Calculated properties

Formula	Symmetry	System	Theory	Remark	Result	observed
AlCuPt<sub>2</sub>	P4/mmm, #123	Cd-on-Al substitution (Cd<sub>Al</sub>), substituted fraction x = 1/8	r²SCAN	-	density of states within about 0.4 eV of the Fermi level 0.225 states/eV per atom	-
Au<sub>2</sub>NiZn	P4/mmm, #123	-	optB86b-vdW	doubtful	density of states within about 0.4 eV of the Fermi level 0.457 states/eV per atom	-
Au<sub>4</sub>Ga<sub>3</sub>La<sub>2</sub>Zn	C222, #21	-	HSEsol	-	density of states within about 0.4 eV of the Fermi level 0.454 states/eV per atom	-
AlGaN<sub>2</sub>	Pca2<sub>1</sub>, #29	(1 0 0) face, d<sub>slab</sub> = 5.4 Å	GGA-PBEsol	-	ionization potential 5.7 eV	-
Au<sub>5</sub>BiCu	P4/mmm, #123	Ag-on-Cu substitution (Ag<sub>Cu</sub>), substituted fraction x = 1/4	r²SCAN	-	substitution energy -0.1 eV	-
AgAuPd<sub>2</sub>Sn<sub>4</sub>	P-3m1, #164	(11-20) face, d<sub>slab</sub> = 10.4 Å	DFT-LDA	-	density of states within about 0.2 eV of the Fermi level 0.406 states/eV per atom	-
Ga3N2P	P3m1	(11-20) surface, 8.5 Å film	GGA-PBEsol	-	ionization potential 4.9 eV	-
Ag8Ge	-	(100) film, about 9 Å thick, with Au for the outermost Ag	DFT-LDA	doubtful	density of states within about 0.2 eV of the Fermi level 0.235 states/eV per atom	-
CHf<sub>6</sub>N<sub>5</sub>	Cmmm, #65	(0 1 0) face, d<sub>slab</sub> = 13.6 Å	GGA-PBEsol	-	work function 2.3 eV	-
HfMn<sub>8</sub>Ta<sub>3</sub>	P3m1, #156	-	AM05	doubtful: the result may owe much to the strain of another method's geometry	spin polarisation near the Fermi level 21.34 %; largest spin moment on one atom 1.307 μB	-
Ag<sub>7</sub>Au<sub>3</sub>	C2/m, #12	-	GGA-PBEsol	-	calculated band gap 0.0 eV	-
inverse Heusler Mn2CoGa	F-43m	(110) surface, 4.0 Å film	HSE	-	calculated band gap 0.0 eV	bulk Mn2CoGa (F-43m): band gap 0 eV (metallic, no gap)